Computed values

SevenNet-0+D3(BJ) (machine-learned potential) gives SrRhO6I (P312) a bulk modulus of 89 GPa.
PBEsol+D3 gives lonsdaleite (carbon) (remark: doubtful: it includes the strain energy of another functional's geometry) an energy relative to the C2/m structure of -205.5 meV/atom.
MACE-MPA-0 (machine-learned potential) gives In2MnHf2S6 (C2/m) (remark: without LO-TO splitting) a highest zone-center phonon of 310 cm-1.
MS-B86bl predicts that BaOsSbO6 (P312) (remark: doubtful: the gap is so narrow that the bands may be crossed or inverted) has a calculated band gap of 0.06 eV.
r2SCAN gives V4HfSiN2 (P-6m2) (remark: doubtful: the cell is unstable against strain in DFT) an elastic constant C11 of 310.5 GPa, an elastic constant C12 of 127.7 GPa, an elastic constant C13 of 143.1 GPa, an elastic constant C33 of 350.7 GPa and an elastic constant C44 of -32.33 GPa.
r2SCAN+SOC predicts that In7Te (Fm-3m) (uniaxially strained by +0.75% along [110]) (remark: doubtful: the k-mesh, or the interpolation on it, may be too coarse) has a density of states within about 0.2 eV of the Fermi level of 0.357 states/eV per atom.
SCAN predicts that NbRuCoPt (Pmmm) ((001) biaxial strain, ε = -1.5%) has a density of states within about 0.2 eV of the Fermi level of 0.478 states/eV per atom and a mean Fermi velocity of 4.834 10⁵ m/s.
GFN1-xTB (tight binding) predicts that Ir8Co (I4/mmm) (remark: without LO-TO splitting) has a highest zone-center phonon of 150 cm-1.
PET-OMAD-S (machine-learned potential) predicts that Ti2InGe (P4/mmm) has a volume of 16.8 Å³/atom.
PBEsol+DMFT predicts that NbAl6 (C2/m) has a largest lasting moment of a d shell in the paramagnet of 0.127 μB, a largest instantaneous moment of a d shell of 1.736 μB and a mass enhancement of the quasiparticles of 1.038.
PBEsol predicts that Bi2TaNbO8 (P2/c) has a hole mass (harmonic mean over directions) of 0.687 m_e.
In the lab, C26H8Br2F14N2O4 (P-1) shows a volume of 11.57 Å³/atom (100 K, diffraction). r2SCAN+D3(BJ) gives C26H8Br2F14N2O4 (P-1) a volume of 11.3 Å³/atom.
SevenNet-l3i5 (machine-learned potential) predicts that Ag2AlBO4 (I-4) has a formation energy of -1.67 eV/atom.
r2SCAN gives Ag2ZnSiO4 (Pc) (+1.6% biaxial strain in the (001) plane, other dimensions held) an energy relative to the unstrained cell of 4.336 meV/atom and a mean in-plane stress, positive in tension of 3.561 GPa.
PBEsol predicts that Ni12In2AlGa (I4/mmm) has a magnetic moment of 0.17 μB/atom.
r2SCAN gives SrPtZnAs2 (I-4m2) a density of states within about 0.2 eV of the Fermi level of 0.407 states/eV per atom.